Simulation summary

## tetragonal LaV$_{2}$B$_{2}$ (space group I4/mmm, No. 139)
PET-OMat-S (machine-learned potential) results
incompressibility: 84 GPa

## Hf$_{2}$CS MAX phase (space group P6$_{3}$/mmc, No. 194), -3% biaxial strain in the (0001) plane
PET-OMAD-S (machine-learned potential) results
volume per atom: 13.9 Å3/atom

## trigonal Cu$_{7}$Si$_{2}$ (space group P$\bar{3}$m1, No. 164), at 3 GPa
PBEsol results
volume per atom: 11.5 Å3/atom

## B2 PbSe
PBEsol results
electronic density of states near the Fermi level (within about 0.2 eV): 0.487 states/eV per atom
average band velocity magnitude at E$_{F}$: 5.246 10⁵ m/s

## cubic Gd$_{3}$SnC (space group Pm$\bar{3}$m, No. 221)
HSE06 results
calculated band-gap energy: 0.00 eV

## TaMoN2 (space group P-6m2)
PBEsol results
remark: without LO-TO splitting
ω$_{max}$(Γ): 588 cm⁻¹

## Mo4ZrN4 (space group I4/m)
PBEsol results
electronic density of states near the Fermi level (within about 0.2 eV): 0.454 states/eV per atom

## orthorhombic ordered Cd$_{0.75}$Hg$_{0.25}$Te (space group Fmm2, No. 42), -0.75% uniaxial strain along [110]
r²SCAN results
calculated minimum direct energy gap: 0.686 eV
experiment: Cd0.75Hg0.25Te (alloy, F-43m): optical gap 1.03 eV (film, electrodeposited, annealed at 300 C, optical absorption)

## MgSn3S4 (space group R-3m)
SevenNet-l3i5 (machine-learned potential) results
stiffness matrix element C44: 34.13 GPa
Poisson's ratio from the Hill-averaged bulk and shear moduli: 0.327
v$_{L}$ (polycrystal): 4.342 km/s
S-wave velocity of the polycrystalline material: 2.203 km/s
θ$_{D}$ from elastic constants: 258.0 K

## monoclinic CaAs$_{4}$ (space group P2$_{1}$/c, No. 14)
vdW-DF3-opt1 results
enthalpy of formation: -0.40 eV/atom

## Ni3In (space group P63/mmc)
MS-B86bl results
total magnetic moment per atom: 0.21 μB per atom

## CoAu5Ga2Bi2 (space group P3m1)
optB88-vdW results
electronic density of states near the Fermi level (within about 0.2 eV): 0.446 states/eV per atom

## rhombohedral CdAlSbTe (space group R3m, No. 160)
LDA results
stiffness matrix element C33: 98.65 GPa
stiffness matrix element C44: 20.17 GPa
Poisson's ratio from the Hill-averaged bulk and shear moduli: 0.315
v$_{L}$ (polycrystal): 3.967 km/s
S-wave velocity of the polycrystalline material: 2.061 km/s
θ$_{D}$ from elastic constants: 220.0 K

## NdBiSbO4Br (space group I4/mmm)
HSE06 results
total magnetic moment per atom: 0.38 μB per atom

## C2N2S3 (space group Pnma)
optPBE-vdW results
calculated band-gap energy: 2.40 eV

## tetragonal AgNaIn$_{2}$Te$_{4}$ (space group I$\bar{4}$2m, No. 121)
MN15 results
calculated minimum direct energy gap: 1.884 eV

## SbS2 (space group C2/m), -3% biaxial strain in the (001) plane
rev-vdW-DF2 results
electron effective mass m*: 0.30 m_e

## triclinic C$_{8}$H$_{28}$F$_{6}$N$_{2}$O$_{4}$V$_{2}$ (space group P$\bar{1}$, No. 2)
r²SCAN+rVV10 results
calculated band-gap energy: 2.06 eV

## WCu3 (space group I4/mmm)
PBEsol results
enthalpy of formation: 0.44 eV/atom

## monoclinic ZrCo$_{3}$Ge$_{4}$ (space group Pm, No. 6)
r²SCAN results
enthalpy of formation: -0.15 eV/atom

## IrPt5 (space group C2/m), at 16 GPa
OFR2 results
electronic density of states near the Fermi level (within about 0.2 eV): 1.475 states/eV per atom

## hexagonal TiPdNiAl (space group P$\bar{6}$m2, No. 187)
vdW-DF2 results
electronic density of states near the Fermi level (within about 0.2 eV): 0.796 states/eV per atom

## monoclinic Sn$_{6}$AlGa$_{2}$N$_{3}$ (space group C2/m, No. 12)
r²SCAN results
volumetric mass density: 6.730 g cm⁻³
mean NN distance: 2.580 Å
cell parameter a: 5.585 Å
b-axis length: 9.697 Å
cell parameter along the c axis: 8.602 Å
cell angle beta (conventional cell): 102.7 °

## orthorhombic AgTiSnS$_{4}$ (space group Imma, No. 74), -1% uniaxial strain along [001]
PBEsol results
electronic density of states near the Fermi level (within about 0.4 eV): 0.325 states/eV per atom
strain energy: 0.376 meV atom⁻¹
uniaxial tensile stress (negative in compression): -0.543 GPa

## tetragonal LaIr$_{2}$SnSi (space group I4mm, No. 107)
PET-OMat-S (machine-learned potential) results
lowest zone-center optical phonon frequency (negative if imaginary): 99.59 cm⁻¹

## orthorhombic BaNb$_{2}$O$_{6}$ (space group Pmma, No. 51)
HSE06 results
calculated band-gap energy: 3.25 eV
experiment: BaNb2O6 (C2221): band gap 3.77 eV (powder, diffuse reflectance)

## FeCo2NiPd (space group P-1), P-1 order with 60% unlike pairs
r²SCAN results
total magnetic moment per atom: 1.51 μB per atom

## orthorhombic NbCrMo$_{4}$ (space group Cmmm, No. 65)
r²SCAN results
volumetric mass density: 9.558 g cm⁻³
mean NN distance: 2.708 Å
cell parameter a: 4.421 Å
b-axis length: 9.391 Å
cell parameter along the c axis: 4.424 Å
average Cr-site bond length (8 nearest neighbors): 2.709 Å

## Mg2MnTeO6 (space group P1), spins 120° spiral
HSE06 results
calculated band-gap energy: 2.43 eV

## orthorhombic YAuZn (space group Pnma, No. 62)
HSE06 results
volume per atom: 20.6 Å3/atom

## ZrTaSnS6 (space group Cm), -1% biaxial strain in the (001) plane
TM results
electronic density of states near the Fermi level (within about 0.2 eV): 0.246 states/eV per atom

## hexagonal Pu$_{2}$Ni (space group P$\bar{6}$2m, No. 189)
rVV10 results
remark: not the ground state
total magnetic moment per atom: 3.69 μB per atom